Compound	Space group	System	Method	Remark	Result	observed
SnPb2STe2	C2/m	ordered C2/m structure	r²SCAN	doubtful: the gap is so narrow that the bands may be inverted	effective mass of electrons 0.15 m_e	-
ordered In0.625Ga0.375Sb	C2/m	-	HISS	-	average DOS within approximately ±0.4 eV of the Fermi level 0.493 states/eV per atom	-
ordered ScTa0.5Nb0.5O4	Pnc2	under an applied pressure of 12 GPa	r²SCAN	-	volume per atom 11.1 Å3/atom	-
HgSnSeTe	P63mc	-	LDA	-	median optical transition energy 2.667 eV	-
ZnPbHg6Se8	Pm	-	PBEsol	-	volume per atom 29.1 Å3/atom	-
EuAg4Sn	F-43m	-	PBEsol	-	volume per atom 20.2 Å3/atom	-
PdTe2Br6	P-1	under an applied pressure of 6 GPa	r²SCAN+D3(BJ)	-	effective mass of electrons 0.46 m_e	-
Hf2SnS5Se	P3m1	-	HSE06+D3	-	volume per atom 23.4 Å3/atom	-
SnBi4S7	P-3m1	-	rev-vdW-DF2	-	volume per atom 25.8 Å3/atom	-
C8H10FNO	P-1	-	r²SCAN+D3(BJ)	doubtful	harmonic mean of the directional hole effective masses 4.910 m_e	-
SrPbW2O8	I-4	-	PBEsol	-	volume per atom 14.7 Å3/atom	-
KH2PO3S	Cm	-	PBEsol	-	effective mass of electrons 0.45 m_e	-
ordered Sc4FeIn0.5Ga2.5	I4/mmm	-	PBEsol	-	average DOS within approximately ±0.4 eV of the Fermi level 0.519 states/eV per atom	-
Cd2Ge3	C2/m	-	TM	doubtful: it includes the strain energy of another functional's geometry	enthalpy of formation 0.21 eV atom⁻¹	-
Fe5In	Cmmm	-	HSE06	-	computed energy band gap 0.00 eV	-
Sr2OsBiO6	R-3	-	r²SCAN	-	c44 33.14 GPa; maximum local spin moment 2.146 Bohr magnetons; Poisson's ratio (Hill) 0.377; longitudinal wave velocity of the polycrystalline aggregate 4.940 km s⁻¹; vt (polycrystal) 2.193 km s⁻¹; Debye temperature (elastic) 301.7 K	-
VWMoMn	P42/mmc	uniaxial strain ∥ [001]: +1%	r²SCAN	-	average DOS within approximately ±0.2 eV of the Fermi level 0.375 states/eV per atom; energy relative to the unstrained structure 1.737 meV atom⁻¹; uniaxial stress (+ tensile, − compressive) 4.211 GPa	-
C14H10	P21	under an applied pressure of 4 GPa	r²SCAN+D3(BJ)	-	unit-cell edge length a 7.708 Å; lattice parameter b 5.554 Å; cell length c 8.848 Å; density 1.569 g/cm3; mean nearest-neighbour distance 1.133 Å; shortest bond length from H to its first coordination sphere 1.075 Å	C14H10 (P21): a = 8.474, b = 6.172, c = 9.48 Å (299 K, X-ray diffraction, on the paper's own axes)
CoRu5Sn6	C2/m	-	SevenNet-l3i5 (machine-learned potential)	-	isotropic shear modulus μ (Hill approximation) 33.73 GPa; Young's modulus (Voigt–Reuss–Hill average) 93.29 GPa; Poisson's ratio (Hill) 0.383; longitudinal wave velocity of the polycrystalline aggregate 4.423 km s⁻¹; vt (polycrystal) 1.927 km s⁻¹; Debye temperature (elastic) 240.9 K	-
SnSiSe	P4/nmm	-	PBEsol	-	enthalpy of formation -0.01 eV atom⁻¹	-
Ni3AgSn2Sb	Cm	-	r²SCAN	-	average DOS within approximately ±0.2 eV of the Fermi level 0.430 states/eV per atom	-
GdAu2Mg	Fm-3m	on the lattice of GdAu2Li	PET-OMat-S (machine-learned potential)	-	longitudinal wave velocity of the polycrystalline aggregate 2.945 km s⁻¹; vt (polycrystal) 1.032 km s⁻¹; Debye temperature (elastic) 126.6 K	-
SeTe	C2/m	-1% biaxial strain in the (001) plane	optPBE-vdW	-	average DOS within approximately ±0.2 eV of the Fermi level 0.312 states/eV per atom; ⟨vF⟩ 7.502 10⁵ m/s; energy relative to the unstrained structure 1.061 meV atom⁻¹; mean in-plane stress σ∥ (positive = tensile) -0.542 GPa	-
K4HF3	Pm-3m	-	GW (G0W0@r²SCAN)	-	computed Eg (direct) 8.576 eV	-